First-principles data

Calculations on monoclinic ordered HfTe$_{0.5}$Se$_{0.5}$ (Pc) with r²SCAN yield an energy of mixing ΔE$_{mix}$ (reference states: HfSe and HfTe, both in space group I41md) of 63.81 meV/atom.
With WC, we obtain for Na substituting for Ti in rhombohedral BaTiO3 (R3m) (1 in 7) a total magnetic moment per cell of 2.979 μB and a max. atomic spin moment m$_s$ of 0.206 μB.
Calculations on a (11$\bar{2}$0)-cut slab of KZnP (about 8 Å thick, with Na for the outermost K) with GGA-PBEsol yield an ionisation energy of 4.66 eV.
With PBEsol+SOC, we obtain for a (001)-cut slab of CmAs (about 12 Å thick) a work function Φ of 3.85 eV.
With LDA, we obtain for a neutral B interstitial in Ag5Pb2O6 (P-31m) (26-atom cell) an electronic DOS in a window of about ±0.4 eV centered on the Fermi energy of 0.088 states/eV per atom.
Calculations on TiVMo2N4 (P3m1) with MACE-MPA-0 (machine-learned potential) yield a C44 of 155.6 GPa, a Poisson's ratio (Hill) of 0.295, a polycrystalline longitudinal sound velocity of 9.007 km s⁻¹, a polycrystalline transverse sound velocity of 4.855 km s⁻¹ and a Debye temperature Θ$_D$ from the average sound velocity of 757.0 K.
With PET-MAD-S 1.6 (machine-learned potential), we obtain for tetragonal LaHfRh$_2$ (P4/mmm) a ΔH$_f$ of -0.86 eV atom⁻¹.
Calculations on the (100) surface of tetragonal K$_2$NaTiOF$_5$ (I4mm) (8.8 Å film) with GGA-PBEsol yield a theoretical smallest direct gap of 3.865 eV.
Calculations on a (001)-cut slab of Ni$_5$GeAs$_2$ (about 11 Å thick (on the ordered crystal's own axes)) with HSE yield a theoretical bandgap energy of 0.00 eV.
With r2SCAN+rVV10+SOC, we obtain for the (001) surface of orthorhombic NaCdAs (Pnma) (8.0 Å film) (remark: doubtful: it includes the strain energy of another functional's geometry) a specific surface energy of 0.61 J m-2.
With PET-OMAD-S (machine-learned potential), we obtain for a neutral Al vacancy (5-fold site) in BaAuAl6 (P4/mmm) (32-atom cell, from the pure elements) an energy of formation of 1.19 eV.
Calculations on neutral Cs$_{\mathrm{i}}$ in tetragonal CsKMg$_2$Sb$_2$ (P4mm) (24-atom cell, from the pure elements) with HSE (remark: doubtful: it includes the strain energy of another functional's geometry) yield an energy of formation of 2.47 eV.
With HSE, we obtain for a neutral Si vacancy (site 1 of 9) in Ge7Si9 (Cm) (48-atom cell, Si-rich) (remark: doubtful: it includes the strain energy of another functional's geometry) an energy of formation of 3.66 eV.
Calculations on a (100)-cut slab of LaRhPdSbAs (about 9 Å thick (on the ordered crystal's own axes), with Cu for the outermost Rh) with HSE yield a work function Φ of 4.12 eV.
With GGA-PBEsol, we obtain for Ta$_{\mathrm{Nb}}$ in L12 NbRu$_3$ (Pm$\bar{3}$m) (1 in 8) an electronic DOS in a window of about ±0.4 eV centered on the Fermi energy of 1.090 states/eV per atom.
Measurements on undoped Sr2InSbO6 (P21/c) find a band gap of 4.2 eV (powder, diffuse reflectance). Calculations on neutral Va$_{\mathrm{Sr}}$ in monoclinic Sr$_2$InSbO$_6$ (C2/m) (30-atom cell) with optPBE-vdW yield a theoretical largest energy gap near the Fermi level of 1.853 eV and a theoretical gap between the highest occupied and lowest unoccupied levels of 0.000 eV.